Computed values

crystal; space group; system; observed; functional; remark; result
antifluorite Li2Te; Fm-3m; -; -; vdW-DF; -; calculated band gap 3.2 eV
NaN3; R-3m; -; -; LDA; without LO-TO splitting; highest zone-center phonon frequency 2199 cm-1
LiBGeO4; I-4, #82; biaxial ε∥ = +1.6%, (001) plane; unstrained LiBGeO4 (I-4): volume 9.99 Å³/atom (diffraction); GGA-PBEsol; -; volume 10 Å³/atom
LaOs2Si2; I4/mmm; -; -; GGA-PBEsol; -; bulk modulus 152 GPa
Heusler ScPd2In; Fm-3m, #225; -; -; MS2; -; volume 17 Å³/atom
Sn3Si5; P-4m2, #115; -; -; GGA-PBEsol; -; volume 25 Å³/atom
VNbCB; P3m1, #156; -; -; r²SCAN; -; "density of states within about 0.2 eV of the Fermi level 0.439 states/eV per atom; mean Fermi velocity 5.529 10⁵ m/s; Drude plasma energy (mean over directions) 6.034 eV; Drude plasma energy (in the basal plane) 5.886 eV; Drude plasma energy (along c) 6.320 eV; resistivity times mean free path, ρλ (mean over directions) 7.918 10⁻¹⁶ Ω m²"
PdAgSn2; P-3m1, #164; -; -; GGA-PBEsol; -; formation energy -0.3 eV/atom